First-principles data

Within DFT (r2SCAN), triclinic Sc11Er5O24 [P-1, #2] (non-spin-polarized) is found to have a ΔHf of -3.88 eV atom⁻¹.
monoclinic FePS [P21/c, #14] was studied in DFT (r2SCAN), where its ΔHf equals -0.46 eV atom⁻¹.
Within DFT (PBEsol), hexagonal NbSnS2 [P-6m2, #187] is found to have a ΔHf of -0.97 eV atom⁻¹.
Ta2Nb [Cmme] was studied in DFT (PBE), where its ΔHf equals 0.00 eV atom⁻¹.
monoclinic Cu3TlS2 [C2/m, #12] was studied in DFT (r2SCAN), where its ΔHf equals -0.29 eV atom⁻¹. Experiment gives Cu3TlS2 (C2/m) a formation enthalpy of -159 kJ/mol (298 K, EMF).
Within DFT (r2SCAN), BaBeGeO4 [Cm] is found to have a ΔHf of -2.62 eV atom⁻¹.
hexagonal NbKSe2 [P63mc, #186] was studied in r2SCAN+rVV10, where its ΔHf equals -1.20 eV atom⁻¹.
trigonal TiRbIO6 [P312, #149] was studied in DFT (r2SCAN), where its ΔHf equals -1.65 eV atom⁻¹.
orthorhombic Au2PdO4 [Cmmm, #65] was studied in DFT (PBEsol), where its ΔHf equals -0.24 eV atom⁻¹.
Within r2SCAN+rVV10, tetragonal CuRbSe [I41/amd, #141] is found to have a ΔHf of -0.79 eV atom⁻¹.
Within r2SCAN+rVV10, monoclinic ordered GaBr1.5Cl0.5 [Cm, #8] is found to have a ΔHf of -0.94 eV atom⁻¹.
Within r2SCAN+rVV10, tetragonal AgNaO [I4/mmm, #139] is found to have a ΔHf of -0.90 eV atom⁻¹.
rhombohedral Sc3BC [R-3m, #166] was studied in DFT (r2SCAN), where its ΔHf equals -0.59 eV atom⁻¹.
Within DFT (r2SCAN), tetragonal GaNaGe [P4/nmm, #129] is found to have a ΔHf of -0.19 eV atom⁻¹.
Within DFT (r2SCAN), cubic AcB6 [Im-3m, #229] is found to have a ΔHf of -0.03 eV atom⁻¹.
Within DFT (r2SCAN), hexagonal InScS2 [P63/mmc, #194] is found to have a ΔHf of -1.51 eV atom⁻¹.